RuCoSi₂ in P4/mmm, no. 123, -1.5% (001) biaxial strain
functional: DFT (PBEsol)
lattice constant a: 2.832 Å
c lattice constant: 5.590 Å
calculated density: 8.005 g/cm^3
avg. NN distance r_NN: 2.417 Å
minimum first-shell coordination distance d_min of Ru: 2.495 Å
largest Ru–ligand distance in the first coordination shell: 2.832 Å

o-HfO₂ in Pca2₁, no. 29, +2.4% strain applied along the [100] axis
functional: DFT (PBEsol)
cell volume per atom: 11.2 Å³/atom
experimental value: unstrained HfO2 (P21/c): volume = 11.53 Å³/atom (diffraction)